green phase BaLu2CuO5 by hybrid DFT (HSE06) → calculated bandgap 3.7 eV
Rb3Tm2ScTe6 (#12) by hybrid DFT (HSE06) (remark: 4f levels left out) → calculated bandgap 1.8 eV
Rb2MgNp3O12 (#166) by hybrid DFT (HSE06) → calculated bandgap 2.9 eV
EuCr2F12 (#2) by r2SCAN+U+rVV10 → calculated bandgap 0.0 eV
C13H14Cl2CoN2 (#44) by hybrid DFT (HSE06) → calculated bandgap 3.6 eV
K2ZnPo2 (Ibam) by hybrid DFT (HSE06) → calculated bandgap 2.0 eV
Tl4Mg3SnF12 (#229) by hybrid DFT (HSE06) → calculated bandgap 4.3 eV
LaNiPt (#187) by DFT (r2SCAN) → calculated bandgap 0.0 eV
Y5Cu4Zn (P4/mmm) by DFT (r2SCAN) → calculated bandgap 0.0 eV
ScGaI4 (#12) by r2SCAN+rVV10 → calculated bandgap 0.6 eV
NaCaTiTaO6 (#7) by DFT (r2SCAN) → calculated bandgap 3.0 eV
Zr2Ru12P7 (#174) by DFT (r2SCAN) → calculated bandgap 0.0 eV
Na2CS3 (#15) by hybrid DFT (HSE06) → calculated bandgap 2.2 eV
Rh(O2)F4 (#2) by hybrid DFT (HSE06) → calculated bandgap 0.7 eV
C8H22Al2F2N2O8P2 (#2) by hybrid DFT (HSE06) → calculated bandgap 7.7 eV
CoV3(PO4)6 (#1) by hybrid DFT (HSE06) → calculated bandgap 2.5 eV
RbTlS (#62) by hybrid DFT (HSE06) → calculated bandgap 2.3 eV
Mg(VO)2(PO4)2 (#5) by hybrid DFT (HSE06) → calculated bandgap 3.6 eV
PbCdGe2Cl8 (#2) by hybrid DFT (HSE06) → calculated bandgap 3.9 eV
C22H8F14N2O4 (#2) by hybrid DFT (HSE06) → calculated bandgap 2.8 eV
AgHgI2 (#2) by hybrid DFT (HSE06) → calculated bandgap 2.4 eV
SrSb2S4 (Cmcm) by hybrid DFT (HSE06) → calculated bandgap 0.7 eV
Y2FeRu5B2 (#127) by hybrid DFT (HSE06) → calculated bandgap 0.0 eV
SrAgO2 (#12) by hybrid DFT (HSE06) → calculated bandgap 1.6 eV
ordered Sc2Se2.5S0.5 (#12) by GW (G₀W₀@HSE06) → calculated bandgap 1.1 eV
Ba3Ag4Ge2 (C2/m) by DFT (r2SCAN) → calculated bandgap 0.0 eV
Cs2CuH5 (#107) by hybrid DFT (HSE06) → calculated bandgap 2.3 eV
C16H24Cl4CuN2 (#5) by hybrid DFT (HSE06) → calculated bandgap 3.0 eV [expt.: optical gap 2.53 eV (ligand-to-metal charge-transfer edge)]
NaLiNpO4 (#74) by r2SCAN+U → calculated bandgap 2.2 eV
ZrZnAl (P-6m2) by DFT (r2SCAN) → calculated bandgap 0.0 eV
ordered LiSr0.5Ca0.5Br3 (#146) by r2SCAN+rVV10 → calculated bandgap 5.3 eV
AgAlTeSe (#24) by GW (G₀W₀@r2SCAN) → calculated bandgap 2.4 eV